DFT results

potassium cadmium arsenide K4CdAs2 [R-3m] | LAK | volume 39.0 Å^3/atom [expt.: volume 38.42 Å³/atom (diffraction)]
potassium rubidium chromium hydride KRbCrH5 [Pmmm] | DFT-LDA (remark: not the ground state; doubtful: it includes the strain energy of another functional's geometry) | ΔEf -0.15 eV atom⁻¹
Ga3NSb2 [F222] | r²SCAN | volume 21.9 Å^3/atom
AlSb [F-43m], -1.2% biaxial strain in the (001) plane | r²SCAN | density 4.233 g cm⁻³ | average nearest-neighbor distance 2.666 Å | shortest bond length from Sb to its first coordination sphere 2.666 Å | distance from Sb to its farthest first-shell neighbor 2.666 Å | relative change in the (001) interplanar spacing 1.126 % [expt.: unstrained AlSb (F-43m): density 4.26 g/cm³ (300 K)]
calcium vanadium oxide Ca2V2O7 [P-1], under biaxial strain of +2% in the (001) plane | GGA-PBEsol (remark: without LO-TO splitting) | top zone-centre optical mode 912 cm⁻¹
lithium lutetium carbide LiLuC [F-43m] | DFT-LDA | me* 0.84 m_e
Mn-Ni compound MnNi3 [R-3m] | r²SCAN | electronic density of states near the Fermi level (within about 0.4 eV) 0.630 states/eV per atom | spin polarisation near the Fermi level -27.54 % | largest local spin magnetic moment μ_spin 3.610 μ_B [expt.: MnNi3 (phase not stated): ordered moment 3.2 μB (for Mn, ordered alloy, approximate, neutron diffraction and magnetization)]
Cd-Ga-Al compound Cd2GaAl2 [P2/m] | r2SCAN+rVV10 (remark: doubtful: it includes the strain energy of another functional's geometry) | ΔEf 0.21 eV atom⁻¹
YVS4 [I41/a] | GGA-PBEsol (remark: without LO-TO splitting) | top zone-centre optical mode 461 cm⁻¹
ordered Hf0.5Zr0.25Ti0.25O2 [Cmm2], under biaxial strain of -1.2% in the (001) plane | GGA-PBEsol | low-frequency dielectric constant 58.6
ordered BaGe1.5Sn0.5 [Pmm2] | HSE | calculated energy gap 0.00 eV
B3 BeSe | r²SCAN | volume 17.2 Å^3/atom
Sr3TaVO8 [R3m] | r2SCAN+D3(BJ)-ATM | wavenumber of the lowest-lying optical phonon at the Brillouin zone centre (negative if imaginary) -134.3 cm⁻¹ | direction-averaged optical dielectric constant 3.474 | long-wavelength refractive index n∞ averaged over polarisation directions 1.864 | birefringence (ne − no) 0.026
L10 VIr [P4/mmm] | WC+SOC | electronic density of states near the Fermi level (within about 0.2 eV) 1.098 states/eV per atom | average Fermi velocity 4.309 10⁵ m/s
Ni-Cu compound NiCu2 [Cmcm] | r2SCAN+rVV10 (remark: doubtful: the average over energy may be far from the value at the Fermi level itself, and can even change the other way) | electronic density of states near the Fermi level (within about 0.4 eV) 0.721 states/eV per atom
lithium strontium rhodium fluoride LiSrRhF6 [P312] | HSE | ΔEf -2.91 eV atom⁻¹
CdAlSbS [R3m] | GGA-PBEsol | wavenumber of the lowest-lying optical phonon at the Brillouin zone centre (negative if imaginary) 45.95 cm⁻¹
Cs2TeBr4I2 [C2/m] | GGA-PBEsol (remark: doubtful: it relaxed to a cell whose proportions differ from the given one's by over 8%) | wavenumber of the lowest-lying optical phonon at the Brillouin zone centre (negative if imaginary) 14.42 cm⁻¹ | direction-averaged optical dielectric constant 4.800 | long-wavelength refractive index n∞ averaged over polarisation directions 2.191
Fe-Pt-Ni compound FePtNi2 [P4/mmm] | GGA-PBEsol | ΔEf -0.15 eV atom⁻¹
ordered K0.5Na0.5MgAs [P4mm] | optB88-vdW (remark: doubtful) | reciprocal of the direction-averaged inverse hole effective mass 0.322 m_e
GaInSc2LuN5 [Imm2] | r²SCAN (remark: doubtful) | reciprocal of the direction-averaged inverse hole effective mass 0.487 m_e
B2NP [P-4m2] | DFT-LDA (remark: without LO-TO splitting) | top zone-centre optical mode 1004 cm⁻¹
MgCs2C2O6 [R-3m] | WC | calculated energy gap 3.27 eV
double perovskite La2MgGeO6, +1% strain applied along the [11-20] axis | PET-OMAD-S (machine-learned potential) | strain energy per atom 0.475 meV per atom | σ (uniaxial, tension positive) 0.688 GPa